{"formula": "MoS3SeTi", "sg": "P3m1", "case": "neutral Se-on-S antisite (Se_S) (site 1 of 6), 36-atom simulation cell, with respect to the elemental phases", "xc": "PET-OMAD-S (machine-learned potential)", "remark": "doubtful: it includes the strain energy of another functional's geometry", "formation energy E_f [eV]": 0.37}
{"formula": "KO2Sc", "sg": "R-3m", "case": "(11-20) face, 4.8 Å thick", "xc": "DFT (PBEsol)", "nearest-neighbor distance averaged over all atoms [Å]": 2.207, "slab thickness d between the centres of the outermost atoms [Å]": 3.871, "shortest interatomic distance d_min [Å]": 1.981}
{"formula": "MnAl (manganese aluminum)", "sg": "P4/mmm", "case": "(110) face, 7.7 Å thick", "xc": "DFT-LDA", "net magnetic moment μ [Bohr magnetons per atom]": 1.34}
{"formula": "AsAuCu2S4", "sg": "P-42m", "case": "P incorporated on the As sublattice (P_As), site fraction 1/4", "xc": "RPBE", "remark": "doubtful", "density of states within about 0.4 eV of the Fermi energy [states/eV per atom]": 0.387}
{"formula": "AlN4Sc2Y", "sg": "Pmmm", "xc": "PBE+D2", "volume per atom [A^3/atom]": 11.5}
{"formula": "AlAs5Ga4", "sg": "Cm", "xc": "DFT (PBE)", "remark": "doubtful", "crystallographic density Dx [g/cc]": 4.774}
{"formula": "GeSiN2O", "sg": "P21", "case": "(001) surface, 9.6 Å film", "xc": "r²SCAN+D3(BJ)-ATM", "conduction band minimum below the vacuum level [eV]": 3.51}
{"formula": "baddeleyite (zirconium dioxide)", "case": "neutral vacant Zr site (Va_Zr), 24-atom host supercell, Zr-rich regime", "xc": "PET-OMat-S (machine-learned potential)", "formation energy E_f [eV]": 15.99}
{"formula": "AuNa3O", "sg": "Pm-3m", "xc": "DFT (PBEsol)", "remark": "doubtful", "average high-frequency dielectric constant": 6.582}
{"formula": "GaInSe2", "sg": "Cm", "case": "two-dimensional crystal, 2 ML", "xc": "PBE+D3(BJ)", "conduction band minimum below the vacuum level [eV]": 4.34}
{"formula": "Cd3HgSTe3", "sg": "P3m1", "case": "P substituting for Te (next to 4 Cd), 8.33% P", "xc": "DFT (PBEsol)", "lattice parameter a [Å]": 4.435, "c-axis length [Å]": 14.62, "avg. dopant–NN distance (4 neighbors) [Å]": 2.486, "change in cell volume per atom [%]": -2.269}
{"formula": "AsNb2P", "sg": "Imm2", "case": "(010) face, 3.4 Å thick", "xc": "optB88-vdW", "valence band maximum below the vacuum level [eV]": 5.15}
{"formula": "Li4NH (lithium nitride hydride)", "case": "film with its surfaces parallel to the (001) planes, thickness t ≈ 10 Å", "xc": "WC", "calculated direct band gap [eV]": 1.205}
{"formula": "beta-silicon nitride", "sg": "P6_3/m", "case": "(0001) face, 4.4 Å thick", "xc": "PET-MAD-S 1.6+D3(BJ) (machine-learned potential)", "surface energy σ [J/m^2]": 3.33, "measured": "Si3N4 (phase not stated): mean surface energy 1.8 J/m² (clean powder)"}
{"formula": "face-centered cubic iridium", "xc": "DFT (PBEsol)", "density of states within about 0.4 eV of the Fermi energy [states/eV per atom]": 0.942}
{"formula": "NbO4V", "sg": "I4_1md", "case": "(110) face, 7.0 Å thick", "xc": "DFT (r2SCAN)", "surface energy σ [J/m^2]": 1.15}
{"formula": "HfSiO4 (hafnium silicate)", "sg": "P2", "xc": "DFT (PBE)", "remark": "doubtful: it includes the strain energy of another functional's geometry", "formation energy [eV atom⁻¹]": -2.93, "measured": "HfSiO4 (hafnon (zircon structure), I41/amd): formation enthalpy -2050.6 kJ/mol (298 K, drop solution calorimetry)"}
{"formula": "Ag2GaInO4", "sg": "P2/m", "case": "neutral Ga-on-Ag antisite (Ga_Ag) (site 2 of 2), periodic cell with 32 atoms", "xc": "PBE0@PBE", "remark": "doubtful", "calculated widest band gap in the vicinity of the Fermi level [eV]": 1.999, "calculated highest occupied to lowest unoccupied eigenvalue gap [eV]": 1.999}
{"formula": "Ti4CN", "sg": "I-4m2", "case": "(100) surface, 8.3 Å film", "xc": "PET-OMat-S (machine-learned potential)", "surface energy σ [J/m^2]": 1.78}
{"formula": "Cd2NF", "sg": "R-3m", "xc": "RPBE", "density of states within about 0.2 eV of the Fermi energy [states/eV per atom]": 0.142}
{"formula": "SiSn", "sg": "Imm2", "case": "(100) surface, 4.2 Å film, hydrogen-capped", "xc": "revPBE+D3(BJ)", "remark": "doubtful: it includes the strain energy of another functional's geometry", "γ (relative to bulk and molecular H2) [J/m^2]": 0.487}
{"formula": "CaFe2P2", "sg": "I4/mmm", "xc": "MACE-MPA-0 (machine-learned potential)", "remark": "doubtful: it relaxed to a cell whose proportions differ from the given one's by over 8%", "volume per atom [A^3/atom]": 14.8, "measured": "volume 14.84 Å³/atom (diffraction)"}
{"formula": "HfSSe", "sg": "P3m1", "xc": "PBE+D3(BJ)", "volume per atom [A^3/atom]": 22.9}
{"formula": "CuO2Sn", "sg": "P4mm", "case": "two-dimensional crystal, 4 ML", "xc": "PBE+D3(BJ)", "cleaving energy [J/m^2]": 0.39}